ordered InZr₀.₅Ti₀.₅ (P4mm, #99) / HSE06 hybrid DFT / density of states N(E) averaged over approximately EF ± 0.2 eV: 0.546 states/eV per atom / ⟨vF⟩: 4.501 10⁵ m/s
HfS₃ (P2₁/m, #11) / HSE06+D3 / min. Hf–1NN distance: 2.569 Å / d_max from Hf to its first coordination shell: 2.696 Å
CaS₃Sn₂SrTe (Pm, #6) / vdW-DF2 / directional harmonic mean hole mass ⟨1/mh*⟩⁻¹: 0.549 m₀ / mixing enthalpy with respect to P2/m SrCaSn₂Te₄ and P2/m SrCaSn₂S₄: 32.02 meV per atom
AgLaMg₂ (F4̄3m, #216) / MS2 / density of states N(E) averaged over approximately EF ± 0.2 eV: 0.507 states/eV per atom / ⟨vF⟩: 3.493 10⁵ m/s
AlBGa₂Sb₄ (P3m1, #156) / GGA-PBEsol / Debye temperature ΘD from the average sound velocity: 281.7 K
CuIrZr (Cmcm, #63), under an applied pressure of 10 GPa / r2SCAN+D3(BJ)-ATM+SOC / density of states N(E) averaged over approximately EF ± 0.2 eV: 0.525 states/eV per atom
Hf3TaN4 (P4/mmm) / r2SCAN meta-GGA / volume per atom: 11 Å^3/atom
GaScZr (I4mm, #107), keeping the ScZrAl lattice / OFR2 / density of states N(E) averaged over approximately EF ± 0.2 eV: 0.804 states/eV per atom / ⟨vF⟩: 3.077 10⁵ m/s
ordered Sn₀.₅Ge₀.₅O₂ (I4̄m2, #119), +2% isotropic strain within the (001) plane / GGA-PBEsol (remark: without LO-TO splitting) / maximum zone-center phonon frequency (no LO-TO splitting): 736 cm-1
HgMg₂Se₈Zn₅ (P3m1, #156) / GGA-PBEsol / single-crystal elastic constant C13: 37.25 GPa / single-crystal elastic constant C33: 105.7 GPa / single-crystal elastic constant C44: 16.21 GPa / Poisson's ratio (Hill): 0.338 / longitudinal acoustic velocity (polycrystalline average): 4.038 km s⁻¹ / transverse elastic wave velocity in the polycrystal: 1.998 km s⁻¹
I₆In₂NaY (R3, #146) / HSE06 hybrid DFT / computed Eg^dir: 3.567 eV
chalcopyrite N₂SnZn, -0.5% isotropic strain within the (001) plane / GGA-PBEsol / volume per atom: 13 Å^3/atom
AlBN₂ (R3m, #160), under an applied pressure of 15 GPa / r2SCAN meta-GGA / lowest zone-center optical phonon frequency (negative if imaginary): 157.9 cm-1 / mean κ_lat (T = 300 K): 82.33 W/(m·K) / in-plane (⊥ c) lattice thermal conductivity at 300 K: 94.62 W/(m·K) / orientation-averaged phonon thermal conductivity at 300 K for isotopically pure material: 84.55 W/(m·K)
Mn₂O₆Zr (P3̄1m, #162) / MACE-MPA-0 (machine-learned potential) (remark: not the ground state) / volume per atom: 11 Å^3/atom
Sn2SeTe (Pmm2) / SCAN / volume per atom: 30 Å^3/atom
Ag₂Pd₂Sc (C2/m, #12) / GGA-PBEsol (remark: without LO-TO splitting) / maximum zone-center phonon frequency (no LO-TO splitting): 226 cm-1
Ga₂InLaPd (I4̄m2, #119) / r2SCAN meta-GGA / volume per atom: 21 Å^3/atom
Ga₂N₃ScZr₆ (C2/m, #12) / GGA-PBEsol / volume per atom: 16 Å^3/atom
Ba2MgAu (P4/mmm) / BEEF-vdW / volume per atom: 37 Å^3/atom
CuSe₂Y (P2/m, #10), keeping the YCuS₂ lattice / M05 / computed bandgap: 2.0 eV
TaZr (P4/nmm, #129) / r2SCAN+D3(BJ)-ATM / density of states N(E) averaged over approximately EF ± 0.2 eV: 1.241 states/eV per atom / ⟨vF⟩: 4.060 10⁵ m/s / free-carrier plasma energy averaged over all directions: 5.686 eV / ħω_p,ab: 6.197 eV / ħω_p,c: 4.495 eV / direction-averaged ρλ: 7.253 10⁻¹⁶ Ω m²
CdZn3O4 (P-4m2) / DFT-LDA / ΔEf: -1.5 eV per atom
AgScMnCl6 (P312), on the lattice of KScMnCl6 / HSE06 hybrid DFT / lowest zone-center optical phonon frequency (negative if imaginary): -56.22 cm-1
F₆SbTl (R3̄m, #166), +3% [11̄00]/[112̄0] shear strain / PET-OMat-S (machine-learned potential) / E_strained − E_unstrained: -0.816 meV per atom / shearing stress (τ): 0.122 GPa
Cu₂Ga₃InO₆ (C2/m, #12) / r2SCAN meta-GGA (remark: doubtful: the cell and its end members may not have kept one structure) / mixing enthalpy with respect to R3̄m CuGaO₂ and R3̄m InGaO₂: 96.04 meV per atom
O₂Si (Ibam, #72), -3.6% [100] uniaxial strain / GGA-PBEsol / computed bandgap: 5.6 eV; vs experiment: unstrained O2Si (phase not stated): band gap 8.8 eV
Rb2TlInO4 (P2/m), -2% biaxial strain in the (010) plane / r2SCAN meta-GGA / lowest zone-center optical phonon frequency (negative if imaginary): 78.68 cm-1 / mean clamped-ion dielectric constant: 4.203 / static refractive index n(0) averaged over directions: 2.050
GeO₆SeSr (P312, #149), keeping the SrGeTeO₆ lattice / DD-r2SCANH / computed Eg^dir: 5.586 eV
AgBaF₆ (R3̄m, #166) / GGA-PBEsol (remark: without LO-TO splitting) / maximum zone-center phonon frequency (no LO-TO splitting): 506 cm-1
RbClF (I4/mmm) / r2SCAN meta-GGA / volume per atom: 25 Å^3/atom
BaGeMn (P4/nmm, #129), under an applied pressure of 1 GPa / r2SCAN meta-GGA (remark: doubtful: it relaxed to a cell whose proportions differ from the given one's by over 8%) / volume per atom: 30 Å^3/atom; vs experiment: BaGeMn (P4/nmm) at ambient pressure: volume 26.93 Å³/atom (diffraction)
Ruddlesden-Popper F₇K₃Zn₂, +2.4% biaxial (100) strain at constant perpendicular cell length / r2SCAN50 / computed bandgap: 10.6 eV